We ran N12 on AgMnInS<sub>3</sub> (P1) (+2% isotropic strain within the (001) plane) and found that its volume is 22.8 Å3/atom.
When Ca<sub>2</sub>LaAlO (P4/mmm) is calculated with PBEsol, the volume is 22.9 Å3/atom.
When WF<sub>5</sub> (C2/c) (+1.2% isotropic strain within the (001) plane) is calculated with rVV10, the volume is 14.2 Å3/atom.
We ran PBEsol on WO<sub>3</sub> (P-42<sub>1</sub>m) and found that its volume is 13.9 Å3/atom. Measurements on WO3 (P21/c) find a volume of 13.22 Å³/atom (diffraction).
When TlCl<sub>2</sub>Br (Cm) is calculated with PET-OMat-S+D3(BJ) (machine-learned potential), the volume is 30.1 Å3/atom.
We ran HSE06 on Hf2InC MAX phase (P63/mmc) (at 16 GPa) and found that its volume is 16.1 Å3/atom.
When Mg<sub>5</sub>InGa (P4/mmm) is calculated with optB86b-vdW, the volume is 22.5 Å3/atom.
When WCr<sub>2</sub>O<sub>8</sub> (P-3m1) is calculated with rVV10, the volume is 14.0 Å3/atom.
When ZrTiGe2Te2 (P4mm) is calculated with rMS-RPBEl, the volume is 20.4 Å3/atom.
We ran PBEsol on ordered Zr<sub>0.75</sub>Ti<sub>0.25</sub>O<sub>2</sub> (P-43m) (+0.8% isotropic strain within the (001) plane) and found that its volume is 10.9 Å3/atom.
When Pt<sub>4</sub>Mg<sub>3</sub>In<sub>5</sub> (P-43m) is calculated with PBEsol, the volume is 21.0 Å3/atom.
When SrLaO4 (Cm) is calculated with PET-OMat-S (machine-learned potential), the volume is 16.8 Å3/atom.
We ran PET-OMat-S (machine-learned potential) on Nb<sub>2</sub>Cr<sub>3</sub>Mo (R-3m) (+0.5% isotropic strain within the (0001) plane) and found that its volume is 14.9 Å3/atom.
We ran PBEsol on CaMg<sub>3</sub>O<sub>4</sub> (Cmmm) and found that its volume is 10.4 Å3/atom.
We ran vdW-DF2 on Zr<sub>3</sub>NiO (Cmcm) (+1% isotropic strain within the (001) plane) and found that its volume is 17.4 Å3/atom.
When Na<sub>2</sub>H<sub>6</sub>GeO<sub>6</sub> (R-3) is calculated with PBEsol, the volume is 8.3 Å3/atom.
When GaAl<sub>2</sub>BAs<sub>4</sub> (Amm2) is calculated with GFN1-xTB (tight binding), the volume is 20.0 Å3/atom.
When MoTi<sub>5</sub>N<sub>6</sub> (P4/mmm) is calculated with PBEsol, the volume is 9.4 Å3/atom.
When CaLuSeS (R3m) is calculated with optB88-vdW, the volume is 22.5 Å3/atom.
When KBeP (P-6m2) is calculated with PET-MAD-S 1.6 (machine-learned potential), the volume is 20.7 Å3/atom.
When ordered Cd<sub>0.25</sub>Zn<sub>0.75</sub>Se (P-4m2) is calculated with HSE06, the volume is 24.5 Å3/atom.
When antifluorite Mg<sub>2</sub>Si is calculated with r2SCAN, the volume is 21.1 Å3/atom. In experiments on it, the volume is 21.34 Å³/atom (diffraction).
We ran MS1 on InGa<sub>2</sub>BAs<sub>3</sub>P (Cm) and found that its volume is 21.2 Å3/atom.
We ran r2SCAN on Mn<sub>2</sub>GaSi (P4/mmm) (remark: doubtful) and found that its volume is 12.5 Å3/atom.